V2B3 (Cmcm) / r2SCAN / volume per atom: 8.2 Å^3/atom; vs measured: volume = 8.41 Å³/atom (diffraction)